DFT results

alpha-PbO2 (Pbcn), -1% uniaxial strain along [100]
functional: GGA-PBEsol
volume: 13.7 Å³/atom
experiment: unstrained PbO2 (Pbcn): volume 13.49 Å³/atom (diffraction)